[r2SCAN+rVV10] Au₂P₄Sr₃Zn₂ (P3̄m1): calculated band gap = 0.00 eV
[DD-r2SCANH] KBe2(BO3)F2 (R32): calculated band gap = 11.21 eV [experimental value: optical gap 8.43 eV (UV absorption edge)]